* Hf3ZrO8 (space group P-4m2), -0.75% biaxial strain in the (100) plane: PBE0@PBE theoretical bandgap 7.1 eV
* Zr3Ge3N8 (space group Imm2): PET-OMat-S+D3(BJ) (machine-learned potential) lowest optical-branch frequency at the BZ center (negative for an imaginary mode) 93.80 cm⁻¹
* orthorhombic TaTiO4 (space group Cmmm), uniaxial strain ∥ [010]: -1%: PBE net magnetization 0.1 μB per atom
* tetragonal ZnCuO2 (space group P-4m2): PBE+U net magnetization 0.2 μB per atom
* monoclinic Mo4Se3S5 (space group Cm): GFN1-xTB (tight binding) (remark: doubtful: it relaxed to a cell whose proportions differ from the given one's by over 8%) atomic volume 19 A^3/atom
* trigonal In4Li5 (space group P-3m1), uniaxially strained by +2.4% along [11-20], zero transverse strain: r2SCAN maximum first-shell bond length around indium 3.524 Å
* InGaN2 (space group P3m1), -1.2% uniaxial strain along [0001]: PBEsol energy difference ΔE with respect to the unstrained lattice 1.600 meV/atom, uniaxial stress (tension positive) -3.100 GPa
* monoclinic C2SiN4 (space group Cc), shear strain of +2.25% between the [010] and [001] directions: MACE-MPA-0 (machine-learned potential) energy difference ΔE with respect to the unstrained lattice 1.134 meV/atom, stress in shear 2.094 GPa
* orthorhombic NbZrHf2O8 (space group Cmmm): PBEsol (remark: doubtful) density of electronic states g(E) within roughly 0.4 eV on either side of the Fermi level 0.340 states/eV per atom
* hexagonal Ta3SeI7 (space group P6_3mc), at p = 4 GPa: PBE+D3(BJ) ΔV/V_0 -9.030 %
* trigonal GeSn5 (space group P3m1), uniaxial strain ∥ [0001]: -3%: PBEsol average lateral strain 0.772 %
* tetragonal TaScO4 (space group P-4m2): PBE theoretical bandgap 2.6 eV
* colquiriite-type VCaLiF6: PBE (remark: doubtful) largest single-site spin moment (m_max) 1.520 Bohr magnetons
* orthorhombic InSb (space group Pmmn), +1% biaxial strain parallel to (100): PBE density of electronic states g(E) within roughly 0.2 eV on either side of the Fermi level 0.644 states/eV per atom, mean carrier speed at the Fermi energy 7.862 10⁵ m/s, energy difference ΔE with respect to the unstrained lattice 1.083 meV/atom, direction-averaged in-plane stress σ_ip (positive for tension) 0.436 GPa
* FeGa3 (space group P42/mnm), +3% biaxial strain in the (001) plane: PBE direction-averaged hole mass m_h (harmonic mean) 0.620 m0, energy difference ΔE with respect to the unstrained lattice 14.40 meV/atom, direction-averaged in-plane stress σ_ip (positive for tension) 4.761 GPa
* tetragonal HfSiSe (space group P4/nmm): LDA atomic volume 17 A^3/atom [experimental value: volume 18.27 Å³/atom (diffraction)]
* orthorhombic Sn2SSe (space group Pmn2_1), +1% biaxial strain parallel to (010): rev-vdW-DF2 maximum first-shell bond length around tin 2.810 Å, lattice strain perpendicular to the (010) planes -0.556 %
* trigonal Al7GaN8 (space group P3m1): PET-OMAD-S (machine-learned potential) atomic volume 11 A^3/atom
* Li2CdSnS4 (space group Pmn21), +2.4% biaxial strain in the (001) plane: r2SCAN static k value 8
* rhombohedral CoRu (space group R-3m), fixed RuIr cell: WC density of electronic states g(E) within roughly 0.2 eV on either side of the Fermi level 1.705 states/eV per atom, mean carrier speed at the Fermi energy 3.411 10⁵ m/s, spin polarisation near the Fermi level -19.84 %, largest single-site spin moment (m_max) 1.478 Bohr magnetons
* orthorhombic Ga4TeSeS2 (space group Ama2): PBEsol formation energy -0.4 eV per atom
* orthorhombic ZnPt3O6 (space group Cmmm): PBEsol formation energy -0.8 eV per atom
* orthorhombic In4PSb3 (space group Pmm2), uniaxial strain ∥ [001]: +1.2%: MACE-MPA-0 (machine-learned potential) atomic volume 34 A^3/atom
* B2 RhFe: r2SCAN density of electronic states g(E) within roughly 0.2 eV on either side of the Fermi level 0.794 states/eV per atom, mean carrier speed at the Fermi energy 3.292 10⁵ m/s, spin polarisation near the Fermi level -81.05 %, largest single-site spin moment (m_max) 3.379 Bohr magnetons [experimental value: ordered moment 3.2 μB (CsCl type, for Fe, ferromagnetic phase, above transition, neutron diffraction)]